Simulation summary

## rock salt gallium arsenide
PBE+D3(BJ) results
average volume per atom: 18.8 Å^3/atom
lab value: GaAs (F-43m): volume 22.59 Å³/atom (diffraction)

## BaCaNb2O6 (P4/mmm), biaxially strained by -1.5% in the (110) plane
PET-OMat-S (machine-learned potential) results
average volume per atom: 13.6 Å^3/atom

## arsenopyrite-type RuSbS, uniaxially strained by +1.5% along [010], zero transverse strain
GLLB-SC results
remark: doubtful
hole effective mass (harmonic mean over directions): 0.645 mₑ

## RhAl3 (P-6m2)
MACE-MPA-0 (machine-learned potential) results
formation energy from the elements: -0.41 eV/atom

## CdAl3 (P-6m2)
WC results
calculated band gap: 0.00 eV

## TaNbV2N4 (Pm), uniaxial [100] strain of +1.5%
DFT (PBE) results
N(E) within ~0.4 eV of E_F: 0.172 states/eV per atom
E_strained − E_unstrained: 3.617 meV per atom
uniaxial stress σ (positive in tension): 7.938 GPa

## ordered Sn0.5Ge0.5O2 (Pmn21), uniaxial [100] strain of +0.5%
DFT-LDA results
electron effective mass: 0.20 mₑ

## Ca2PbCl6 (P-3m1)
SevenNet-0 (machine-learned potential) results
softest optical mode frequency at q = 0 (negative if unstable): 37.43 cm^-1

## ordered NiP0.5As0.5 (C2/m), biaxially strained by +2.4% in the (100) plane
DFT (PBEsol) results
d_max from Ni to its first coordination shell: 2.725 angstrom
(100) out-of-plane strain: -1.935 %

## ordered W0.5Mo0.5S2 (P-6m2)
GFN1-xTB (tight binding) results
remark: doubtful: it relaxed to a cell whose proportions differ from the given one's by over 8%
average volume per atom: 17.3 Å^3/atom

## rock salt tantalum carbide, at a pressure of 3 GPa
SevenNet-0 (machine-learned potential) results
bulk elastic modulus: 329 GPa
lab value: TaC (rock salt, Fm-3m) at ambient pressure: bulk modulus 283 GPa (single crystal, from measured single-crystal elastic constants)

## AuInSn2 (P-6m2)
r2SCAN+rVV10 results
remark: doubtful
N(E) within ~0.2 eV of E_F: 0.399 states/eV per atom

## La3Sc3Hg2C2 (P-4m2)
DFT (PBEsol) results
N(E) within ~0.2 eV of E_F: 0.779 states/eV per atom

## InAlN2 (Cm)
HSE06+D3(BJ) results
calculated minimum direct band gap: 2.520 eV
lab value: Al0.5In0.5N (alloy, wurtzite, P63mc): optical gap 2.56 eV (film, sputtered on sapphire, degenerate n-type 10^20-10^21 cm-3, Burstein-Moss shifted)

## PtPb3P2 (P1)
DFT (PBEsol) results
formation energy from the elements: 0.00 eV/atom

## TiVSi4 (Amm2), biaxially strained by +2.4% in the (010) plane
PET-OMat-S (machine-learned potential) results
average volume per atom: 14.1 Å^3/atom

## ordered Ga0.625Al0.375S (P3m1)
PBE+D3(BJ) results
calculated density: 3.333 g/cm3
average nearest-neighbor distance: 2.329 angstrom
lattice parameter along the a axis: 3.570 angstrom
c-axis lattice parameter: 30.96 angstrom
mean distance between the sulfur site and the 3 closest atoms: 2.329 angstrom

## AsSbSeTe2, sheet, on the lattice of ScSbSeTe2
HSEsol results
remark: doubtful: the step to a band edge, which was taken from another method's bands, may not hold here
calculated minimum direct band gap: 0.914 eV

## Ga2AsSb (P3m1)
DFT (PBEsol) results
formation energy from the elements: -0.17 eV/atom

## TiSi2C3 (I-4m2)
GW (G0W0 from PBE) results
calculated band gap: 1.33 eV

## ZrGe2SiO8 (C2), biaxially strained by +3% in the (001) plane
rigid-ion Morse (force field) results
E_strained − E_unstrained: 2.806 meV per atom
direction-averaged in-plane stress σ_ip (positive for tension): 0.857 GPa

## Co7Ge2Si2 (P3m1), biaxially strained by +2% in the (10-10) plane
optB88-vdW results
N(E) within ~0.4 eV of E_F: 1.045 states/eV per atom
spin polarization near E_F: -12.64 %
largest atomic spin magnetic moment: 0.582 μ_B

## wurtzite gallium phosphide (P63mc), biaxially strained by +1.5% in the (0001) plane
DFT (PBEsol) results
remark: without LO-TO splitting
highest optical phonon frequency at Γ: 361 cm^-1
lab value: unstrained GaP (F-43m): highest zone-centre phonon 364.2 cm⁻¹ (far-infrared ellipsometry)

## InGa3PAs3 (Pm), -2.25% uniaxial strain along [010]
DFT (PBEsol) results
average volume per atom: 23.1 Å^3/atom

## Fe2CoPd5 (P4/mmm)
DFT (PBEsol) results
largest atomic spin magnetic moment: 3.189 μ_B

## Ti2NbCN2 (Imm2)
PET-OMAD-S (machine-learned potential) results
Voigt–Reuss–Hill shear modulus: 162.0 GPa
VRH Young's modulus: 402.1 GPa
ν_VRH: 0.241
longitudinal wave speed c_L in a polycrystal: 8.631 km/s
polycrystalline shear wave velocity: 5.042 km/s
Θ_D (elastic): 774.5 K

## BiNbTe5 (Pm)
DFT (PBEsol) results
calculated band gap: 0.53 eV

## In2GaAs3 (Imm2)
DFT (PBE) results
remark: doubtful: it includes the strain energy of another functional's geometry
formation energy from the elements: -0.26 eV/atom

## Pt2CoNi (I-4m2)
PET-OMat-S (machine-learned potential) results
bulk elastic modulus: 186 GPa

## TaSi4C5 (P3m1)
PET-OMat-S (machine-learned potential) results
remark: without LO-TO splitting
highest optical phonon frequency at Γ: 850 cm^-1

## GdCoGeSi2 (Cmmm)
PBE+U results
formation energy from the elements: -0.57 eV/atom

## MgScGaO4 (R3m)
optB86b-vdW results
remark: doubtful
hole effective mass (harmonic mean over directions): 1.484 mₑ